| Formula | Symmetry | Case | experimental value | Method | Remark | Result |
|---|---|---|---|---|---|---|
| In$_{2}$SeS | - | atomically thin sheet | - | DFT (PBE) | doubtful | ionization potential 6.2 eV |
| YScTaNbO$_{8}$ | #3 | - | - | hybrid DFT (HSE06) | - | calculated band gap 5.3 eV |
| SiC | #194 | neutral $\mathrm{Va_{Si}}$, 36-atom supercell | - | DFT (PBEsol) | doubtful | density of states within about 0.4 eV of the Fermi level 0.253 states/eV per atom |
| TeSe | C2 | (100) surface, 22.3 Å film | - | HSE06@PBE | - | electron affinity 4.7 eV |
| stishovite (SiO$_{2}$) | - | (110) face, thickness t = 14.8 Å | SiO2 (amorphous): ionisation energy 9.4 eV | DFT (PBEsol) | - | ionization potential 7.9 eV |
| SrPd$_{2}$As$_{2}$(100) surface | #139 | thickness t = 4.4 Å | - | DFT (PBE) | - | surface energy 0.6 J/m² |
| InGaNAs(11$\bar{2}$0) surface | #160 | thickness t = 7.4 Å | - | DFT (PBE) | - | electron affinity 4.4 eV |
| Hg$_{3}$SeTe$_{2}$ | #119 | - | - | DFT (PBEsol) | - | calculated gap between filled and empty levels 0.000 eV |
| Ru$_{2}$PtCoAl$_{2}$ | #99 | - | - | DFT (PBE) | - | net magnetic moment 0.4 μB per atom |
| H$_{2}$NiO$_{2}$ | #164 | - | ordered moment 2 μB (beta, brucite type, powder, for Ni, neutron diffraction) | r2SCAN+rVV10 | - | hole mass (harmonic mean over directions) 1.261 m_e; largest spin moment on one atom 1.686 μB |
| GdY5 | Amm2 | (010) surface, 3.6 Å film | - | DFT (PBEsol) | - | mean distance to the nearest neighbour 3.375 Å; distance between the film's outermost nuclei 2.005 Å; shortest distance between two atoms 3.367 Å |
| MnP-type CrP(001) surface | - | thickness t = 5.9 Å | - | SevenNet-l3i5 (machine-learned potential) | - | surface energy 1.9 J/m² |